Calculated properties

Formula; Space group; Method; Volume [Å³ per atom]; measured
FeNb8; I4/mmm; r2SCAN meta-GGA; 17.1; -
Ag2Se; Pn-3m; HSE06 hybrid DFT; 30.8; Ag2Se (P212121): volume = 19.80 Å³/atom (diffraction)
Ga4CdSb4Se; R3m; HSE06 hybrid DFT; 28.9; -
BiIn3Cu4; Cm; r2SCAN meta-GGA; 19.1; -